DFT-PBEsol run on orthorhombic Cd2SnSTe2 (Imm2) finished: E_f = -0.32 eV atom⁻¹
DFT (r2SCAN) run on cubic La (Im-3m) finished: theoretical VBM–CBM gap = 0.00 eV; vs expt.: band gap 0 eV (γ, metallic, no gap)
PET-OMat-S (machine-learned potential) run on PdLi6 (R-3m) finished: average volume per atom = 16.5 Å3/atom
PET-MAD-S 1.6 (machine-learned potential) run on tetragonal Ga4Cu4Pd4Ti2ZrHf (I-42m), pressurized to 2.5 GPa finished: average volume per atom = 14.6 Å3/atom
PBEsol+SOC run on cubic Ni8N (Fm-3m), uniaxial strain ∥ [001]: +0.5% finished: magnetic moment = 0.25 μ_B/atom
r2SCAN+rVV10 run on trigonal TiTa2SiC4 (P3m1) finished: theoretical VBM–CBM gap = 0.00 eV
SevenNet-0+D3(BJ) (machine-learned potential) run on thiogallate-type Al2CdSe4, under biaxial strain of +0.8% in the (001) plane finished: average volume per atom = 25.4 Å3/atom; vs expt.: unstrained Al2CdSe4 (I-4): volume 25.20 Å³/atom (diffraction)
MACE-MPA-0 (machine-learned potential) run on BaPbO2 (P4/mmm) finished: B0 = 77 GPa